Compound	Symmetry	Case	Method	Mean atomic volume [Å3/atom]	measured
graphite (C)	P6_3/mmc	+1% biaxial strain in the (0001) plane	DFT (LDA)	8.8	unstrained C (P63/mmc): volume 8.82 Å³/atom (diffraction)
T′-phase CuNd2O4	-	-	DFT (PBE)	13.3	volume 13.57 Å³/atom (293 K, diffraction)
monoclinic HfSnS2Se2	P2/m	-	r2SCAN+rVV10	24.4	-
β-GaS	P63/mmc	-	PBE+D3	21.9	volume 21.57 Å³/atom (diffraction)
KLaHf2O6	P4/mmm	-	DFT (PBEsol)	13.6	-
B1 NbC	-	-	DFT (LDA)	10.9	volume 11.16 Å³/atom (diffraction)
rhombohedral Ni9Mo2Ti	R3m	-	DFT (PBEsol)	11.4	-
rhombohedral GaSbTe3	R3m	-	PBE+D3(BJ)	28.6	-
Na2PbO2	C2/c	-	MACE-MPA-0 (machine-learned potential)	20.4	-
hexagonal MnNbSi	P-62m	-	DFT (PBEsol)	13.4	volume 14.07 Å³/atom (diffraction)
half-Heusler ZrNiSn	F-43m	-1% biaxial strain in the (001) plane	PET-MAD-S 1.6 (machine-learned potential)	18.8	unstrained ZrNiSn (F-43m): volume 19.04 Å³/atom (diffraction)
rhombohedral VLiO2	R-3m	-3% uniaxial strain along [0001]	DFT (PBEsol)	8.1	-